First-principles data

According to HSE, FeCr₂S₄ (Fd3̄m, #227) (+1% [001] uniaxial strain) has a magnetic moment per atom of 0.29 μB/atom. Measurements on FeCr2S4 (Fd-3m) find a net moment of 0.269 μB/atom (at 4.2 K, by magnetometry, on a single crystal). At the HSE06+D3 level, C₈H₁₆N₂O₈S₂ (P1̄, #2) (-1% [001] uniaxial strain) shows a volume per atom of 9.0 Å³ per atom. Measurements on unstrained C8H16N2O8S2 (P-1) find a volume of 9.32 Å³/atom (295 K, diffraction). According to TASK, CsSe₃ (P1̄, #2) (+1.6% [001] uniaxial strain) has a calculated minimum vertical band gap of 1.609 eV. According to PET-MAD-S 1.6+D3(BJ) (machine-learned potential), LaTaN2O (Fmmm) (+0.75% biaxial strain in the (001) plane) has a volume per atom of 13.1 Å³ per atom. According to r²SCAN, Lu3NiGa2Mg3 (P-62m) has an E_f of -0.45 eV/atom. According to DD-PBE0, AlAu₃O₆ (P1̄, #2) has a calculated bandgap of 2.02 eV. At the rev-vdW-DF2 level, Ga₂Te₂S₃ (C2/m, #12) shows a hole effective mass (harmonic mean over directions) of 0.203 m_e. According to BEEF-vdW, Ga₃BN₂Sb₂ (Pm, #6) has a density of states within about 0.2 eV of the Fermi energy of 0.243 states/eV per atom. At the HSE level, LaYbH₂O₄ (Pm, #6) (remark: 4f levels left out) shows a calculated minimum vertical band gap of 5.534 eV and a 50th-percentile optical transition energy of 11.80 eV. At the rev-vdW-DF2 level, TaMo₂S₃Se₃ (Cm, #8) shows a volume per atom of 19.9 Å³ per atom. According to LDA, hcp Ar has a volume per atom of 29.3 Å³ per atom. According to SevenNet-0 (machine-learned potential), Zn8S6TeSe (Pm) has a GH of 23.50 GPa, a VRH-averaged elastic modulus E of 62.49 GPa, a Hill-averaged Poisson ratio of 0.330, a longitudinal acoustic velocity (polycrystalline average) of 4.579 km s⁻¹, a polycrystalline shear wave velocity of 2.308 km s⁻¹ and an elastic Debye temperature θD of 276.3 K. At the GGA-PBEsol level, Ruddlesden–Popper Sr₃V₂O₇ (at a pressure of 3 GPa) (remark: doubtful) shows a volume per atom of 11.9 Å³ per atom. At the GGA-PBEsol level, ZnS (P4₂/mnm, #136) shows a calculated minimum vertical band gap of 2.244 eV. Measurements on ZnS (sphalerite, F-43m) find a band gap of 3.6 eV (at Γ). At the PET-OMat-S+D3(BJ) (machine-learned potential) level, HfSn2SSe5 (P3m1) shows a volume per atom of 24.9 Å³ per atom. According to r²SCAN, AgCu₃Zn₄ (P4/mmm, #123) (-1.5% [001] uniaxial strain) (remark: doubtful: the k-mesh, or the interpolation on it, may be too coarse) has a strain energy per atom of 0.701 meV/atom and a σ (uniaxial, tension positive) of -0.943 GPa. According to r²SCAN+D3(BJ), BiBr₂I (C2/m, #12) has a conduction-band effective mass of 0.65 m_e. According to HSE03+SOC, Ag₄Au₅Zn (P2/m, #10) (+1% [100] uniaxial strain) has a calculated bandgap of 0.00 eV. According to HSE, Mg₂CdSnSe₄ (Pmmm, #47) has a density of states within about 0.4 eV of the Fermi energy of 0.036 states/eV per atom. According to HISS, Fe₅CoPd₂Ni₂ (P4/mmm, #123) (-2% isotropic strain within the (001) plane) has a calculated bandgap of 0.00 eV. At the HSE level, In₃BN₂As₂ (Cm, #8) shows a calculated bandgap of 0.00 eV. At the HSE level, CdZn₂Se₂Te (P3m1, #156) (at the lattice parameters of MgZn₂Se₂Te) shows a calculated bandgap of 0.81 eV. At the GGA-PBEsol level, alpha-NbO₂ shows a bulk modulus K of 231 GPa. Experiment gives NbO2 (I41/a) a bulk modulus of 235 GPa. At the HSE level, Si₄AsN₃O₂ (Cc, #9) (31% unlike-species pairs, P1 ordering) shows a density ρ of 3.264 g/cm^3, a mean nearest-neighbour (NN) spacing of 1.731 Å, a cell parameter a of 11.83 Å, a b-axis lattice constant of 9.091 Å, a lattice parameter c of 5.590 Å and a conventional-cell β of 117.8 deg. According to r²SCAN+rVV10, Ta₃NbC₄ (Fmm2, #42) (at the lattice parameters of NbW₃C₄) has a density of states within about 0.2 eV of the Fermi energy of 0.706 states/eV per atom. At the HSE level, rorisite (CaFCl) (P4/nmm) (-2.4% biaxial strain in the (001) plane) shows a calculated minimum vertical band gap of 7.296 eV. According to r²SCAN, TaRuCoNi (Pmmm, #47) (remark: doubtful) has an E_f of -0.26 eV/atom. At the MS-PBEl level, CsKS (Pnma) (on the lattice of RbKS) shows a hole effective mass (harmonic mean over directions) of 1.751 m_e. According to WC, CdMoN2 (P63mc) has a density of states within about 0.2 eV of the Fermi energy of 0.154 states/eV per atom. According to r²SCAN, Au₂ZnSiS₂Te₂ (C2, #5) has an optical absorption threshold at 10 per micron of 2.173 eV, a reflectance at 589 nm of 34.09 %, a real refractive index (589 nm) of 3.773, a k (589 nm) of 0.344, a real refractive index (193 nm) of 1.760 and a k (193 nm) of 1.899. According to PBEsol+D3(BJ), Au₇Ag₂ (P3̄1m, #162) has a density of states within about 0.2 eV of the Fermi energy of 0.253 states/eV per atom. At the GGA-PBEsol level, Ta₃Ti₃WIr₅ (Cmm2, #35) (at a pressure of 10 GPa) shows a density of states within about 0.4 eV of the Fermi energy of 0.636 states/eV per atom.